PrAsTe (Pnma): calculated and measured properties

Volume. Calculations give 25.77 Å³/atom with PBEsol, 28.09 Å³/atom with PET-OMat-S (machine-learned potential), 27.57 Å³/atom with HSE06, 27.97 Å³/atom with r2SCAN, 27.57 Å³/atom with r2SCAN+rVV10 and 28.01 Å³/atom with PBE. Measurements give 26.90 Å³/atom (153 K, diffraction).